When As on the S site (As_S) (site 1 of 2) in a sheet of Hf3S4Se2 (1 in 12) is calculated with DFT (PBE), the length of lattice vector a is 3.680 angstrom, the lattice parameter b is 19.11 angstrom, the thickness d from the bottommost to the topmost atom is 3.319 angstrom, the mean dopant–neighbour distance over the 3 closest atoms is 2.674 angstrom and the per-atom area change ΔA/A0 is -0.699 %.
We ran DFT (PBEsol) on YCo2Ge2 (yttrium cobalt germanide) (I4/mmm) and found that its length of lattice vector a is 3.902 angstrom and its cell length c is 10.02 angstrom. When YCo2Ge2 (I4/mmm) is measured, a = 3.97, c = 10.06 Å (ThCr2Si2-type tetragonal, 300 K, powder x-ray diffraction).
We ran DFT (PBEsol) on Ti3Nb3Al2C4 (titanium niobium aluminum carbide) (P3m1) and found that its length of lattice vector a is 3.093 angstrom and its cell length c is 18.60 angstrom.
When In2GaAlS6 (indium gallium aluminum sulfide) (R3) is calculated with DFT (PBEsol), the length of lattice vector a is 6.324 angstrom and the cell length c is 16.90 angstrom.
We ran DFT (PBEsol) on Mg3Zn2O5 (magnesium zinc oxide) (I4/mmm) and found that its length of lattice vector a is 2.999 angstrom, its cell length c is 21.15 angstrom, its density ρ is 4.951 g/cm³, its ⟨dNN⟩ is 2.109 angstrom and its shortest nearest-neighbor distance is 2.099 angstrom.
When Sn2CdSeTe2 (P3m1) is calculated with DFT (r2SCAN), the length of lattice vector a is 4.366 angstrom and the cell length c is 10.64 angstrom.
When Ga on the Zn site (Ga_Zn) in MgCd2ZnS4 (magnesium cadmium zinc sulfide) (P3m1) (1 in 4) is calculated with DFT (PBEsol), the length of lattice vector a is 4.039 angstrom, the cell length c is 13.07 angstrom, the mean dopant–neighbour distance over the 4 closest atoms is 2.466 angstrom and the lattice volume change on a per-atom basis is 1.158 %.
When CdZn5Te6 (cadmium zinc telluride) (P1) is calculated with DFT (r2SCAN), the length of lattice vector a is 4.369 angstrom, the lattice parameter b is 7.588 angstrom and the cell length c is 11.58 angstrom.
We ran DFT (r2SCAN) on Si on the Ga site (Si_Ga) in Th2Ga intermetallic (I4/mcm) (1 in 8) and found that its length of lattice vector a is 7.512 angstrom, its cell length c is 5.889 angstrom, its mean dopant–neighbour distance over the 10 closest atoms is 3.122 angstrom and its lattice volume change on a per-atom basis is -0.197 %.
We ran DFT (PBEsol) on AuCu3Sn4 intermetallic (P-3m1) and found that its length of lattice vector a is 4.174 angstrom and its cell length c is 10.23 angstrom.
When As on the P site (As_P) in LiPF6 (R-3) (1 in 4) is calculated with DFT (r2SCAN), the length of lattice vector a is 4.816 angstrom, the cell length c is 12.70 angstrom, the mean dopant–neighbour distance over the 6 closest atoms is 1.739 angstrom and the lattice volume change on a per-atom basis is 2.279 %.
We ran DFT (PBE) on SrGeTeS6 (P312) and found that its length of lattice vector a is 6.331 angstrom, its cell length c is 6.622 angstrom, its density ρ is 3.469 g/cm³, its ⟨dNN⟩ is 2.483 angstrom and its shortest nearest-neighbor distance is 2.399 angstrom.